{"compound": "K3Ca2WO6", "space_group": "C2/m", "method": "r²SCAN+U shifted to the HSE06 gap", "refractive index at 589 nm (along b)": 1.88, "refractive index at 589 nm (perpendicular to the bc plane)": 1.90, "refractive index at 589 nm (along c)": 1.97}
{"compound": "Rh5 W1", "space_group": "#38", "method": "r²SCAN", "mean Bader basin volume (W) [Å³]": 13.1, "mean Bader basin volume (Rh) [Å³]": 14.2}
{"compound": "Na2Cu2MnSe4", "space_group": "C2/m", "method": "r²SCAN", "magnetisation [T]": 0.23, "spin polarisation at Fermi level [%]": 56}
{"compound": "Al1 Mg3 Pt4", "space_group": "#123", "method": "r²SCAN", "states at the Fermi level [per eV per atom]": 0.27}
{"compound": "Lu1 O9 Ta3", "space_group": "#62", "method": "r²SCAN", "mean electron mass [electron masses]": 1.40}
{"compound": "wurtz-kesterite Li2ZnGeSe4", "method": "r²SCAN", "elastic constant (C44) [GPa]": 19.7, "elastic constant (C55) [GPa]": 18.4, "elastic constant (C66) [GPa]": 14.2, "elastic constant (C15) [GPa]": 0.1, "elastic constant (C25) [GPa]": -0.3, "elastic constant (C35) [GPa]": 0.8}
{"compound": "Cr1 La1 Mn1 O6", "space_group": "#163", "method": "r²SCAN+U", "elastic constant (C11) [GPa]": 281, "elastic constant (C12) [GPa]": 139, "elastic constant (C13) [GPa]": 98.0, "elastic constant (C33) [GPa]": 195, "elastic constant (C44) [GPa]": 49.7, "elastic constant (C15) [GPa]": 30.5}
{"compound": "Ba1 Rb2 Te4 U1", "space_group": "#10", "method": "r²SCAN+rVV10", "energy of formation [eV per atom]": -1.4}
{"compound": "F11 Kr3 Sb1", "space_group": "#2", "method": "r²SCAN+rVV10", "energy above hull [meV/atom]": 0.0, "cohesive energy [eV/atom]": 1.92, "density [g/cm³]": 3.96, "formation energy with spin-orbit coupling [eV/atom]": -1.088}
{"compound": "Bi1 O6 Sb1 Te1", "space_group": "#163", "method": "r²SCAN", "distance to the next valence band [eV]": 0.73}
{"compound": "Ba2 Cu1 Pd1", "space_group": "#11", "method": "r²SCAN", "interband ε2 (3 eV)": 10, "interband ε2 (5 eV)": 2.9}
{"compound": "HfNi11P", "space_group": "C2/m", "method": "r²SCAN", "net moment [μB per atom]": 0.3}
{"compound": "Pd6 Sb2 Sc1", "space_group": "#12", "method": "r²SCAN", "absorption of a small sphere in water (400 to 700 nm) [μm²/μm³]": 18, "absorption of a small sphere in water (700 to 1350 nm) [μm²/μm³]": 6.2}
{"compound": "Cl4 Na1 Rb1 Tl2", "space_group": "#10", "method": "r²SCAN+rVV10", "electrons per atom (filled shells, Rb 4p)": 6.0, "band centre from the valence band top (filled shells, Rb 4p) [eV]": -9.15, "electrons per atom (filled shells, Tl 6s)": 1.9, "band centre from the valence band top (filled shells, Tl 6s) [eV]": -3.33, "electrons per atom (filled shells, Tl 6p)": 0.8, "electrons per atom (filled shells, Cl 3p)": 5.6}
{"compound": "K3 Nb8 O21", "space_group": "#193", "method": "r²SCAN", "mean Bader basin volume (K) [Å³]": 19.3, "mean Bader basin volume (Nb) [Å³]": 9.2, "mean Bader basin volume (O) [Å³]": 14.6}
{"compound": "Cr8 N1", "space_group": "#136", "method": "r²SCAN", "log moment slope with log volume": 1.99, "hydrostatic bulk modulus [GPa]": 106}
{"compound": "KAuCl4", "space_group": "P21/c", "method": "r²SCAN+rVV10", "mean Bader charge (K) [e]": 0.87, "mean Bader charge (Au) [e]": 0.83, "mean Bader charge (Cl) [e]": -0.43}
{"compound": "LaPt2", "space_group": "Cmcm", "method": "r²SCAN", "theoretical band gap [eV]": 0.0, "measured": "LaPt2 (Fd-3m): band gap 0 eV (a metal, no gap)"}
{"compound": "Fe1 Mn5 O12", "space_group": "#12", "method": "r²SCAN+U+rVV10", "electron mass (at 17° from a) [m_e]": 1.3, "electron mass (along b) [m_e]": 1.7, "electron mass (at 17° from the normal to the ab plane) [m_e]": 2.0}
{"compound": "C12H12O6P2Pb", "space_group": "#15", "method": "r²SCAN+rVV10", "mean Bader charge (Pb) [e]": 1.57, "mean Bader charge (H) [e]": 0.17, "mean Bader charge (C) [e]": -0.15, "mean Bader charge (P) [e]": 3.68, "mean Bader charge (O) [e]": -1.52}
{"compound": "Ba2 O8 Pu3", "space_group": "#12", "method": "r²SCAN", "sizes of spin moments (with spin-orbit coupling, Pu) [μB]": 3.38, "net spin moment (with spin-orbit coupling) [μB per formula unit]": 11.52}
{"compound": "Ba2 Ca1 O6 Re1", "space_group": "#225", "method": "r²SCAN", "interband ε2 (0.5 eV)": 1.3, "interband ε2 (0.75 eV)": 0.20, "interband ε2 (1 eV)": 0.02, "interband ε2 (1.25 eV)": 0.00, "interband ε2 (1.5 eV)": 0.00, "interband ε2 (2 eV)": 0.00}
{"compound": "Ca1 La1 Sn1", "space_group": "#139", "method": "r²SCAN", "resistivity times mean free path along worst axis [×10⁻¹⁶ Ω m²]": 174}
{"compound": "In4GeS3", "space_group": "Pmmn", "method": "HSE06", "theoretical band gap [eV]": 0.0}